compound & space group & system & experiment & method & volume [Å³/atom] \\
\hline
GaP & R-3m & -1.5% biaxial strain in the (0001) plane & unstrained GaP (F-43m): volume = 20.24 Å³/atom (diffraction) & MACE-MPA-0 (machine-learned potential) & 20.2 \\
RuAs & P6₃mc & - & - & r²SCAN & 20.1 \\
Ti₂RuIrO₈ & Cmm2 & under uniaxial strain of -2% in the [010] direction & - & PBE & 10.7 \\
TiTaAlC & P6₃mc & - & - & MACE-MPA-0 (machine-learned potential) & 14.1 \\
SrHfO₃ & P4/mbm & - & - & PBE & 13.9 \\
SnPtTe₄ & P2/m & under biaxial strain of -2% in the (010) plane & - & LDA & 26.2 \\
Mg2Ta2VO8 & C2/c & - & - & PBE+U & 11.7 \\
CoAg2Cu & Pmm2 & +1.5% biaxial strain in the (001) plane & - & EAM (force field) & 14.8 \\